Crystal  Space group  Case  Functional  Cell volume per atom [Å³ per atom]  measured
AgAl₂S₃I  Cm  -  r2SCAN  24.6  -
Ta4CN  P-3m1  -  HSE06  13.5  -
Ba2Li3Al  Cm  -  PBEsol  30.9  -
ZrTi₅N₆  P4/mmm  -  r²SCAN+SOC  10.0  -
hexagonal gadolinium oxide  -  -  HSE06  14.2  Gd2O3 (Ia-3): volume 15.70 Å³/atom (diffraction)
Hg3Mg5S5Se3  P3m1  -  r2SCAN  25.2  -
MgBeSe₂  P4̄m2  -  LAK  21.9  -
AuAlS2  P63/mmc  -  PBEsol  19.0  -
zincblende Si₀.₅Ge₀.₅  F4̄3m  +2.4% [001] uniaxial strain  PBEsol  21.7  -
GePb2Si2C4Sn  P1  -  PET-OMAD-S (machine-learned potential)  16.1  -
Mo₂AlSb₃  P4̄m2  -  PBEsol  19.1  -
Sc₃Y₂N₅  I4/mmm  -  r2SCAN  12.9  -
NbMo₅  Cmmm  -  optPBE-vdW  16.2  -
Mg₂HfTaN₄  P2/m  -  PBEsol  10.7  -
Ga3Al2As4Sb  R3m  -  GFN1-xTB (tight binding)  24.0  -
Sr2CdB2O6  C2/m  -  SevenNet-0 (machine-learned potential)  12.8  -
Ni₂Al  I4/mcm  P = 8 GPa  r²SCAN+SOC  11.4  -
Mg4ZnO5  R-3m  at 6 GPa  PET-MAD-S 1.6 (machine-learned potential)  9.1  -
Mg3ZnY2Si4  Fmmm  -  PET-MAD-S 1.6 (machine-learned potential)  19.2  -
Na3AgI3Br  Pm-3m  -  SevenNet-0 (machine-learned potential)  31.0  -
scheelite-type calcium molybdate  I4₁/a  -  LDA  12.2  volume 12.99 Å³/atom (298 K, diffraction)
ScZrN  P6̄m2  -  LDA  15.1  -
CoNiGeSi₃  R3m  +0.8% [0001] uniaxial strain  vdW-DF2  14.9  -
ScZrRu2  I4/mmm  -  r²SCAN+rVV10  16.6  -